Computed values

Calculations on KTlS3 (space group Cmc21) with r2SCAN+rVV10 yield a computed E_g of 1.10 eV. With r²SCAN, we obtain for ZrTa5C6 (space group C2/m) a magnetic moment of 0.00 μB/atom. With a search for surface states (r2SCAN), we obtain for InAlP2 (space group I-42d) (face: (1 0 2)) a computed combined extension of occupied and unoccupied surface states into the gap of 0.39 eV, a computed intrusion of filled surface bands into the bulk gap of 0.00 eV and a computed extent of unoccupied surface states into the band gap of 0.39 eV. With r²SCAN, we obtain for a hexagonal YGaO3(11-20) slab (space group P63cm, no. 185) an ionization potential of 6.08 eV. Calculations on triclinic Ga11TiSe30 (space group P1, no. 1) with r2SCAN+rVV10 yield a formation enthalpy of -0.49 eV atom⁻¹. Calculations on rhombohedral Y6BiO12 (space group R-3, no. 148) with r²SCAN yield an atomic volume of 13.9 Å^3/atom. With r²SCAN, we obtain for cubic CaTh3As4 (space group Pm-3m, no. 221) (elements: Ca and Th) a lowest Ca–Th antisite pair formation energy of 0.28 eV. With r2SCAN+U, we obtain for a neutral missing oxygen atom in triclinic TiNbSbO6 (space group P-1, no. 2) a change in total cell magnetization due to one vacancy of 0.00 Bohr magnetons. Calculations on monoclinic BeSiAsP (space group Cc, no. 9) with r2SCAN+rVV10 yield a magnetic moment of 0.00 μB/atom. Calculations on trigonal Ti6N (space group P-31m, no. 162) with r²SCAN yield an atomic volume of 15.4 Å^3/atom. With r²SCAN, we obtain for TaSiAs (space group P4/nmm) an E_surf for the lowest-energy termination of the most easily formed face of 0.93 J/m² and a work function ϕ of the energetically favoured termination of the easiest-to-form crystal face of 5.21 eV. With HSE, we obtain for FeGa8(BF3)(BF4)7 (space group P1) a computed smallest valence-to-conduction band separation at the same k-point of 2.25 eV. Calculations on the (10-1) surface of CuNbTe2 (space group P21/m) with r2SCAN+rVV10 yield an E_vac − E_F of 4.62 eV. Calculations on a missing oxygen atom in CF-type calcium monoaluminate with r2SCAN, against HSE06's band edges yield a thermal ionisation energy of the V_O donor to the conduction band of 2.47 eV and a deepest defect level measured from the nearest band edge of 3.17 eV. With the study of adsorption in HSE06+D4 (starting from r2SCAN's structures), we obtain for an orthorhombic Y2B4C(021) slab (space group Pbam, no. 55) an O adsorption energy (HSE06+D4) of -2.761 eV. Calculations on cubic Nb3Al2C (space group P4132, no. 213) with GGA-PBEsol yield a theoretical density of 6.53 g/cm^3, a decomposition energy ΔE_d (compound minus competing phases) of -2 meV atom⁻¹ and a density of states at the Fermi energy of 0.30 per eV per atom. Calculations on Ca6SnO8 (space group Fm-3m) with r²SCAN yield a G-modulus of 71 GPa and a Young's modulus (Y) of 174 GPa. Calculations on tetragonal Sc2MgAl5 (space group P4/mmm, no. 123) with r²SCAN yield a computed E_g of 0.00 eV. With r²SCAN, we obtain for B2 iron rhodium an atomic volume of 13.4 Å^3/atom. In the lab, FeRh (Pm-3m) shows a volume of 13.41 Å³/atom (diffraction). Calculations on hexagonal PrNi5Sn (space group P63/mmc, no. 194) with r²SCAN (remark: 4f moments left out; the magnetic order is undecided) yield a largest atomic magnetic moment of 0.55 Bohr magnetons, a saturation magnetic polarisation J_s of 0.00 T, a magnitude of the spin polarization at the Fermi level of 0.00 % and a lowest energy among non-FM spin configurations, referenced to FM of -2 meV per magnetic atom. Calculations on a tetragonal TiNb4C4(001) slab (space group I4/m, no. 87) with the study of adsorption in HSE06 (starting from r2SCAN's structures) yield a H adsorption energy (HSE06) of -0.817 eV. With the study of doping limits (r2SCAN+rVV10, against HSE06's band edges), we obtain for tetragonal NiSi3P4 (space group I-42m, no. 121) an n-type doping limit below the CBM of -0.29 eV and a p-type doping limit above the VBM of -0.93 eV. With evGW0, we obtain for Cd3BeTe4 (space group P-43m) a computed E_g of 2.48 eV. Calculations on a neutral O vacancy in La2Pd2O5 (space group P42/m) with r²SCAN yield a change in total cell magnetization due to one vacancy of 0.00 Bohr magnetons. With r²SCAN, we obtain for cubic NbMo2Re (space group F-43m, no. 216) a magnetic moment of 0.00 μB/atom. Calculations on As2Te3O11 (space group P-1) with r2SCAN+rVV10 yield a magnetic moment of 0.00 μB/atom. Calculations on AcSn5 (space group P6/mmm) with r²SCAN yield an atomic volume of 29.0 Å^3/atom. With r²SCAN, we obtain for karrooite (magnesium dititanate) a high-frequency dielectric constant ε_∞ (r2SCAN) of 4.70. Calculations on trigonal Ce2CuGa3 (space group P3m1, no. 156) with r²SCAN yield a formation enthalpy of -0.59 eV atom⁻¹. With PBEsol, at the ground state's structure, we obtain for tetragonal YOF (space group P4/nmm) an estimated depth of the Ce³⁺ 5d level below the conduction band edge of 0.77 eV. With r²SCAN, we obtain for half-Heusler MgCuBi a G-modulus of 34 GPa and a Young's modulus (Y) of 88 GPa. With r²SCAN, we obtain for triclinic Cd15AuO8Te8 (space group P1, no. 1) a magnetic moment of 0.00 μB/atom.